DFT results

Formula  Space group  Case  measured  Method  Remark  Result
NaLiMn2Te4  Pm  -  -  LAK  -  D(E) averaged from about 0.2 eV below to about 0.2 eV above E$_{F}$ 0.269 states/eV per atom; spin polarization near E$_{F}$ 97.10 %; maximum local spin moment 4.309 μB
Nb$_{2}$CAs MAX phase  -  -  -  AM05  -  D(E) averaged from about 0.2 eV below to about 0.2 eV above E$_{F}$ 0.369 states/eV per atom
Cr$_{4}$AlSnC$_{2}$  P$\bar{6}$m2, hexagonal  -1.2% equibiaxial strain in (0001)  -  PBE+D2  -  D(E) averaged from about 0.2 eV below to about 0.2 eV above E$_{F}$ 0.886 states/eV per atom; spin polarization near E$_{F}$ -9.10 %; maximum local spin moment 0.423 μB
Ni$_{2}$Cu$_{2}$N  P4/mmm, tetragonal  uniaxial strain ∥ [110]: +1.6%, transverse dimensions constant  -  DFT-PBEsol  doubtful  D(E) averaged from about 0.2 eV below to about 0.2 eV above E$_{F}$ 0.676 states/eV per atom; spin polarization near E$_{F}$ -35.69 %
ordered Ge$_{0.2}$Sn$_{0.8}$  R$\bar{3}$m, rhombohedral  ε_[010] = -1.2%, uniaxial  -  DFT-PBEsol  -  D(E) averaged from about 0.2 eV below to about 0.2 eV above E$_{F}$ 0.080 states/eV per atom
RuIrGeSi  P4mm  -  -  DFT-PBE  -  D(E) averaged from about 0.2 eV below to about 0.2 eV above E$_{F}$ 0.466 states/eV per atom; Drude ħω_p (rms average over x, y and z) 5.835 eV; in-plane Drude plasma frequency 6.071 eV; Drude plasma energy ħω_p along the c axis 5.334 eV; orientationally averaged ρλ figure of merit 10.27 10⁻¹⁶ Ω m²; product of resistivity and electron mean free path in the ab plane 10.38 10⁻¹⁶ Ω m²
delafossite AuAlO$_{2}$  R$\bar{3}$m, rhombohedral  at 3 GPa  -  DFT-PBEsol  doubtful  D(E) averaged from about 0.2 eV below to about 0.2 eV above E$_{F}$ 0.053 states/eV per atom
MoSiC$_{2}$  P3m1, trigonal  +1.5% equibiaxial strain in (0001), other strain components zero  -  DFT-r2SCAN  -  D(E) averaged from about 0.2 eV below to about 0.2 eV above E$_{F}$ 0.439 states/eV per atom; E(ε) − E(0) 7.840 meV/atom; half-trace of the in-plane stress tensor (compression negative) 7.132 GPa
In$_{2}$NP  P4/mmm, tetragonal  -  -  RPBE  -  D(E) averaged from about 0.2 eV below to about 0.2 eV above E$_{F}$ 0.399 states/eV per atom; average band velocity magnitude at E$_{F}$ 4.912 10⁵ m/s
TaWTe$_{4}$  P$\bar{6}$m2, hexagonal  -  -  SCAN  -  D(E) averaged from about 0.2 eV below to about 0.2 eV above E$_{F}$ 0.505 states/eV per atom
Li$_{2}$PtOsO$_{6}$  R$\bar{3}$, rhombohedral  -  -  revTPSS  -  D(E) averaged from about 0.2 eV below to about 0.2 eV above E$_{F}$ 0.426 states/eV per atom
SrNiOTe  Cmcm  -  -  DFT-PBE  -  D(E) averaged from about 0.2 eV below to about 0.2 eV above E$_{F}$ 0.340 states/eV per atom
SrIn$_{4}$  I4/mmm, tetragonal  -  -  DFT-PBE  doubtful  D(E) averaged from about 0.2 eV below to about 0.2 eV above E$_{F}$ 0.270 states/eV per atom
Fe$_{3}$Co$_{2}$Ni  P$\bar{3}$m1, trigonal  +0.75% equibiaxial strain in (0001)  -  DFT-PBEsol  -  D(E) averaged from about 0.2 eV below to about 0.2 eV above E$_{F}$ 1.229 states/eV per atom; spin polarization near E$_{F}$ -75.87 %; maximum local spin moment 2.685 μB; E(ε) − E(0) 1.552 meV/atom; half-trace of the in-plane stress tensor (compression negative) 3.156 GPa
SrRuO$_{3}$ (monostrontium ruthenate)  I4/mcm, tetragonal  -3% equibiaxial strain in (001)  unstrained SrRuO3 (Pnma): ordered moment = 1.4 μB (for Ru, neutron powder diffraction)  DFT (LDA)  -  D(E) averaged from about 0.2 eV below to about 0.2 eV above E$_{F}$ 0.740 states/eV per atom; spin polarization near E$_{F}$ -7.82 %; maximum local spin moment 0.632 μB
TiCo$_{2}$Ga  P4/mmm, tetragonal  constrained to the TiCo$_{2}$Al lattice  -  DFT-PBE  -  D(E) averaged from about 0.2 eV below to about 0.2 eV above E$_{F}$ 0.549 states/eV per atom; average band velocity magnitude at E$_{F}$ 2.936 10⁵ m/s; spin polarization near E$_{F}$ 31.44 %; maximum local spin moment 0.471 μB